First-principles data

According to WC, trigonal Hf2N2S [P-3m1, trigonal] has a hole mass (harmonic mean over directions) of 0.409 m_e.
At the LDA level, trigonal ordered CdSe0.75Te0.25 [P3m1, trigonal] ((0001) biaxial strain, ε = -1.2%) shows a volume of 28.5 Å³ per atom.
According to PBE, B2 FeCo [Pm-3m, cubic] (uniaxial ε_[110] = -3%, ε⊥ = 0) has a mean distance to the nearest neighbour of 2.412 Å, a shortest distance from Fe to its first shell of neighbours of 2.412 Å and a longest distance from Fe to its first shell of neighbours of 2.461 Å.
At the PBEsol level, orthorhombic NbTiHf2N4 [Cmmm, orthorhombic] ((001) biaxial strain, ε = +1%) shows a density of states within about 0.2 eV of the Fermi level of 0.403 states/eV per atom, an energy relative to the unstrained cell of 3.614 meV/atom and a mean in-plane stress, positive in tension of 5.711 GPa.
At the PBE level, monoclinic ordered In0.25Ga0.5Al0.25Sb [Cm, monoclinic] (+0.5% strain applied along the [100] axis) shows a volume of 31.7 Å³ per atom.
At the HSE06 level, SnO2 [P3221] shows a calculated smallest direct gap of 3.433 eV. In experiments on SnO2 (rutile, P42/mnm), the band gap is 3.7 eV (0 K).
According to SevenNet-0 (machine-learned potential), tetragonal CoFeMn2V2Ti2 [P4mm, tetragonal] (remark: without LO-TO splitting) has a top optical phonon of 325 cm⁻¹.
At the LDA level, LiH [Fm-3m] (+1% uniaxial strain along [111]) shows an energy relative to the unstrained cell of 0.174 meV/atom and a uniaxial stress, positive in tension of 1.080 GPa.
According to WC, monoclinic ZnCdMg4O6 [P2/m, monoclinic] has a calculated band gap of 2.64 eV.
At the r²SCAN level, rhombohedral Pb7Ge3Sn4 [R3m, rhombohedral] (1.5 GPa) shows a calculated band gap of 0.00 eV.
According to PBE, tetragonal CdHf [P4/nmm, tetragonal] (lattice fixed to that of TiCd) has a density of states within about 0.2 eV of the Fermi level of 0.474 states/eV per atom, a mean Fermi velocity of 5.315 10⁵ m/s, a Drude plasma energy (mean over directions) of 5.147 eV, a Drude plasma energy (in the basal plane) of 5.467 eV, a Drude plasma energy (along c) of 4.439 eV and a resistivity times mean free path, ρλ (mean over directions) of 13.26 10⁻¹⁶ Ω m².
At the PBEsol level, orthorhombic TaAlO4 [Cmmm, orthorhombic] shows a volume of 10.4 Å³ per atom. In experiments on TaAlO4 (C2/m), the volume is 11.73 Å³/atom (diffraction).
At the SevenNet-l3i5 (machine-learned potential) level, Sb2B3N5 [R3m] (-1% uniaxial strain along [0001]) shows an energy relative to the unstrained cell of 1.157 meV/atom and a uniaxial stress, positive in tension of -3.403 GPa.
According to PBE, tetragonal Fe7CoN2 [P4/mmm, tetragonal] has a net moment of 1.88 μB per atom.
At the PBE level, cubic Co3O4 [Fd-3m, cubic] ((001) biaxial strain, ε = -1.5%) shows a density of 6.119 g/cm³, a mean distance to the nearest neighbour of 1.914 Å, a shortest distance from Co to its first shell of neighbours of 1.913 Å, a longest distance from Co to its first shell of neighbours of 1.932 Å and a strain normal to the (001) plane of 1.615 %. In experiments on unstrained Co3O4 (Fd-3m), the density is 6.07 g/cm³ (288 to 298 K).
At the GW (G0W0 from PBE) level, tetragonal ordered ZnSe0.5S0.5 [P-4m2, tetragonal] shows a calculated band gap of 2.67 eV.
According to rev-vdW-DF2, trigonal ordered MoSe0.25Te1.75 [P3m1, trigonal] (+1.5% biaxial (0001) strain at constant perpendicular cell length) (remark: doubtful: the gap is so narrow that the bands may be inverted) has a mean electron mass of 0.76 electron masses.
At the GFN1-xTB (tight binding) level, 18H-SiC ((11-20) biaxial strain, ε = +2%) shows a calculated smallest direct gap of 2.977 eV. Measurements on unstrained SiC (cubic, F-43m) find a smallest direct gap of 6.0 eV (300 K).
At the PET-OMat-S (machine-learned potential) level, HfIr2NiSi4 [Pm] (remark: without LO-TO splitting) shows a top optical phonon of 420 cm⁻¹.
At the r²SCAN level, an atomically thin sheet of Sn2HfS3Se3 (remark: doubtful) shows an electron affinity of 5.73 eV.
At the PBE level, an atomically thin sheet of InTeI (uniaxially strained by +3% along a shortest lattice vector, transverse dimensions unchanged) shows a mean distance to the nearest neighbour of 2.789 Å, a height between the outermost atoms of 4.987 Å, a shortest distance from Te to its first shell of neighbours of 2.858 Å and a longest distance from Te to its first shell of neighbours of 2.898 Å.
According to r²SCAN, ThPd2Si2 [I4/mmm] (+0.8% biaxial strain in the (001) plane) has a lowest optical phonon at the zone centre (negative if imaginary) of 89.23 cm⁻¹.
According to RPBE+U, calcite LuBO3 [R-3c, rhombohedral] has a hole mass (harmonic mean over directions) of 1.304 m_e.
At the PBE level, an atomically thin sheet of GeSSe (lattice fixed to that of SnSSe) shows a calculated smallest direct gap of 0.747 eV.